DFT results

DFT-PBE gives Sr2HfZrO6 (space group I4/m) a volume of 14 Å³/atom.
DFT-HSE06 gives orthorhombic Cs₂V₂HF₅ (space group No. 38) a volume of 19 Å³/atom.
DFT-r2SCAN gives monoclinic Y₂CuGe₂ (space group No. 12) a volume of 20 Å³/atom.
r2SCAN+rVV10 gives orthorhombic K₂SbF₅ (space group No. 63) a volume of 16 Å³/atom. Experiment gives it a volume of 17.31 Å³/atom (diffraction).
r2SCAN+rVV10 gives orthorhombic Cs₂AgCuO₄ (space group No. 38) a volume of 22 Å³/atom.
DFT-r2SCAN gives hexagonal Zr₅RhSb₃ (space group No. 193) a volume of 21 Å³/atom.
r2SCAN+U gives orthorhombic Ac₂Ni₂O₅ (space group No. 55) a volume of 13 Å³/atom.
r2SCAN+rVV10 predicts that Rb3(OH)3·2H2O (space group Imm2) has a volume of 14 Å³/atom.